Simulation summary

Formula; Space group; Case; Theory; Result; lab value
rhombohedral MgB2N2; R-3m, no. 166; -; r2SCAN; calculated minimum vertical gap between the valence and conduction bands 4.83 eV; -
(001)-oriented orthorhombic Ca2IrPd7Al2 surface; Pmmm, no. 47; -; r2SCAN; specific surface energy 1.11 J/m²; -
tetragonal CeSi; I41/amd, no. 141; -; r2SCAN; "energy relative to competing phases 25 meV atom⁻¹; Fermi-level density of states 0.51 per eV per atom"; -
triclinic K(HNO3)2(NO3); P1, no. 1; -; r2SCAN+rVV10; E_f -0.70 eV per atom; -
tetragonal LiTlAgInSe4; I-4, no. 82; -; r2SCAN+rVV10; net spin moment 0.00 μB per atom; -
Lu2O2Te; I4/mmm; -; r2SCAN; "D_calc 9.36 g/cm3; energy relative to competing phases 12 meV atom⁻¹; cohesive energy 6.48 eV per atom"; -
monoclinic Pb3HfO8; C2/c, no. 15; -; HSE06; net spin moment 0.00 μB per atom; -
triclinic LiCu4Mg9BeAl5Te20; P1, no. 1; -; r2SCAN+rVV10; volume per atom 29.7 Å³/atom; -
(100)-oriented pyrite-type PdF2 surface; -; slab: large; the study of adsorption in HSE06 (starting from r2SCAN's structures); ΔE_ads(CO) at the HSE06 level -1.15 eV; -
monoclinic BiGa(BO3)2; C2, no. 5; -; DD-RSH-CAM with spin-orbit coupling; calculated DD-RSH-CAM direct–fundamental gap difference Eg,dir − Eg 0.45 eV; -
FeOsAl4; I41/amd; -; r2SCAN; incompressibility 182 GPa; -
tetragonal Hf2Ge2SbTe; P4mm, no. 99; -; r2SCAN; volume per atom 21.0 Å³/atom; -
orthorhombic ThOs2B2; Fddd, no. 70; -; r2SCAN; volume per atom 15.2 Å³/atom; -
orthorhombic Cu2WTe2Se2; Fmm2, no. 42; -; r2SCAN; incompressibility 20 GPa; -
monoclinic K4Zn2OS3; Cm, no. 8; -; r2SCAN; "D_calc 2.80 g/cm3; energy relative to competing phases 46 meV atom⁻¹; cohesive energy 3.11 eV per atom"; -
Cs2TeSe3; P-3; -; r2SCAN+rVV10; "D_calc 3.94 g/cm3; energy relative to competing phases 70 meV atom⁻¹; cohesive energy 2.85 eV per atom"; -
monoclinic SrLaScTiO6; Pc, no. 7; -; r2SCAN+U; E_f -3.69 eV per atom; -
tetragonal Mn2Ir3Pt2; I4/mmm, no. 139; -; r2SCAN; "maximum local magnetic moment 3.75 Bohr magnetons; saturation magnetization 0.00 T; absolute DOS spin polarization at EF 0.00 %; E(lowest non-FM order) − E(FM) -201.8 meV per magnetic atom"; -
TlAl3N4; Pmn21; -; r2SCAN; E_f -0.97 eV per atom; -
Cs2RbBi2Ta3O12; Cm; -; r2SCAN+rVV10; incompressibility 93 GPa; -
perovskite GdCrO3; -; -; BEEF-vdW; volume per atom 11.5 Å³/atom; volume 11.13 Å³/atom (diffraction)
orthorhombic LaScO3; Pnma, no. 62; -; r2SCAN+rVV10; volume per atom 13.2 Å³/atom; volume 13.31 Å³/atom (diffraction)
TaNbTe2S2; P-3m1; -; optB86b-vdW; calculated VBM–CBM gap 0.00 eV; -
rhombohedral FeCo3Ge4; R3, no. 146; -; r2SCAN; "D_calc 8.82 g/cm3; energy relative to competing phases 134 meV atom⁻¹; cohesive energy 4.29 eV per atom; Fermi-level density of states 0.20 per eV per atom"; -